DFT results

Q: What does r²SCAN+D3(BJ) give for monoclinic NbBr4 [C2/m]?
A: The shortest distance from Br to its first shell of neighbours is 2.467 Å and the longest distance from Br to its first shell of neighbours is 2.700 Å.

Task: estimate the mBJ result for monoclinic Si5GeN8 [Pm] (+2.4% strain along [010], no Poisson relaxation).
Answer: calculated band gap 5.10 eV

Task: estimate the PBEsol result for orthorhombic Al3P2As [Imm2] (remark: doubtful).
Answer: mean electron effective mass 0.31 m_e

Task: estimate the PBE result for CdZnO2 [R3m] (+1% biaxial strain in the (11-20) plane, other dimensions held).
Answer: lowest optical phonon at the zone centre (negative if imaginary) 63.62 cm⁻¹

Experimentally, Li2O (Fm-3m) at ambient pressure has a volume of 8.19 Å³/atom (diffraction).
Task: estimate the r2SCAN result for Li2O [Fm-3m] (at 6 GPa).
Answer: volume 7.5 Å³/atom

Task: estimate the SCAN result for Sm2TiAlO6 [P4/mmm].
Answer: net magnetic moment 1.10 μB/atom

Q: What does SevenNet-0 (machine-learned potential) give for an isolated sheet of PtSe (at the lattice parameters of PtTe) (remark: without LO-TO splitting)?
A: The highest zone-center phonon frequency is 162 cm-1.

Q: What does PBEsol give for tetragonal SnSiC2 [P-4m2]?
A: The density is 5.504 g/cm³, the mean distance to the nearest neighbour is 1.982 Å, the lattice constant a is 3.304 Å, the lattice constant c is 4.719 Å and the mean distance from the Sn site to its 4 nearest neighbours is 2.144 Å.

As measured, Co (Fm-3m) has a bulk modulus of 182 GPa (300 K).
Task: estimate the optB88-vdW result for Co [Fm-3m].
Answer: bulk modulus 215 GPa

Measurements on unstrained SiC (24-layer polytype, R3m) find a volume of 10.37 Å³/atom (diffraction).
Q: What does PBE give for 24R-SiC [R3m] (uniaxially strained by +0.75% along [11-20])?
A: The volume is 10.5 Å³/atom.

Q: What does r2SCAN give for Ba2SrTi3O9 [Cmmm] (at 12 GPa)?
A: The calculated smallest direct gap is 2.442 eV.

Q: What does PET-OMAD-S (machine-learned potential) give for Cs2RbGaF6 [Fm-3m]?
A: The longitudinal speed of sound in a polycrystal is 3.519 km/s, the transverse speed of sound in a polycrystal is 1.820 km/s and the elastic Debye temperature is 227.3 K.